DFT results

Crystal & Space group & Case & lab value & Theory & Remark & Result \\
\hline
monoclinic La$_3$Re$_2$O$_{10}$ & C2/m & (001) in-plane biaxial strain of -2.25% & unstrained La3Re2O10 (C2/m): volume 13.31 Å³/atom (diffraction) & GGA-PBE & - & volume per atom 13.5 Å^3/atom \\
14H-SiC & P3m1 & +1.5% biaxial (10-10) strain at constant perpendicular cell length & - & PET-OMat-S (machine-learned potential) & - & strain energy 7.803 meV/atom; mean in-plane normal stress in the tension-positive convention 7.699 GPa \\
trigonal FeNiSbI & P3m1 & cell parameters taken from FeNiSbBr & - & GGA-PBE & - & electronic DOS in a window of about ±0.2 eV centered on the Fermi energy 0.989 states/eV per atom; average v$_F$ 2.254 10⁵ m/s; spin polarization near the Fermi level -40.78 %; maximum site-projected spin moment 1.208 Bohr magnetons \\
trigonal YScBN$_3$ & P3m1 & - & - & r²SCAN & without LO-TO splitting & top zone-centre optical mode 727 cm-1 \\